Computed values

Compound  Symmetry  Functional  Remark  Calculated E_gap [eV]  experimental value
cubic DyPdSb  F-43m  HSE06  4f levels left out  0.44  -
tetragonal Li5InAs2Te  I-4m2  r2SCANh  -  1.78  -
tetragonal KNaO  P4/nmm  HSE06  -  3.84  -
HfGeO4  I41/amd  r2SCAN  -  5.06  -
triclinic CsCdZn3Ga3Al2Te3Se9  P1  HSE06  -  2.53  -
orthorhombic TlAgCdTe2  Pnma  r2SCAN+rVV10  -  0.95  -
triclinic Nb2TeBr3  P-1  r2SCAN+D4  -  0.00  -
Cs3Rb2AgP2  P63/mmc  r2SCAN  -  0.46  -
monoclinic Mg3WO6  P2_1/c  HSE06  -  4.74  -
triclinic Lu15ScTi7GeO40  P1  r2SCANh  -  4.20  -
LuHf2Pt3SnGeBi  C2221  r2SCAN  -  0.70  -
tetragonal NaSr2SbTe  P4/nmm  HSE06  -  1.29  -
rhombohedral Ge2Se3  R-3m  r2SCAN+rVV10  -  0.00  Ge2Se3 (amorphous): optical gap = 1.8 eV
RaAg2GeS4  P3121  r2SCAN+rVV10  -  1.67  -
orthorhombic TeO3 (tellurium(VI) oxide)  Cmcm  HSE06  -  2.75  TeO3 (VF3-type rhombohedral (phase I, beta-TeO3), R-3c): band gap = 3.25 eV (powder)
orthorhombic Cr2ZrO8  Pmn2_1  HSE06  -  3.60  -
orthorhombic CuAlSe2 (copper aluminum selenide)  Pmc2_1  DD-r2SCANH with spin-orbit coupling  -  2.33  CuAlSe2 (phase not stated): band gap = 2.65 eV (110 K, direct, A transition, phase-shift-difference spectroscopy)
monoclinic RbCa7W7ReO32  P2  r2SCANh  -  4.18  -
tetragonal MgTiTeO6  P4_2nm  PBE0  -  4.47  -
Ga3AlN4  Pmn21  HSE06  -  3.79  Al0.25Ga0.75N (alloy): optical gap = 4.2 eV (film, nanostructure, 10 K, approximate absorption edge, waveguide layer in GaN quantum dot heterostructure, photoluminescence excitation)
β-Ag2Te  P21/c  HSE06  -  0.55  band gap = 0.02 eV
orthorhombic NaZr2N3  Immm  DD-r2SCANH with spin-orbit coupling  -  1.89  -
tetragonal HgCd3O4  I-42m  HSE06  -  0.48  -
monoclinic K4(O2)3 (potassium sesquioxide)  C2  HSE06  -  0.00  -
trigonal CdCl2 (cadmium dichloride)  P-3m1  DD-RSH-CAM with spin-orbit coupling  -  6.60  CdCl2 (R-3m): band gap = 6.4 eV (single crystal, near-normal-incidence reflectance)
tetragonal CaPdAs  I4_1md  r2SCAN+rVV10  -  0.00  -
BeGaSiN3  P21  HSE06  -  5.64  -
triclinic Na15CuSi16O16N16  P1  HSE06  -  4.95  -
inverse spinel magnesium ferrite  P4_122  HSE06  -  3.36  -
wurtzite aluminium nitride  -  HSE06  -  5.63  band gap = 6.23 eV (300 K)
BiVWO7  P-1  HSE06  -  0.07  -
hexagonal Zr2(CN2)N2  P6_3/mmc  r2SCAN  -  2.33  -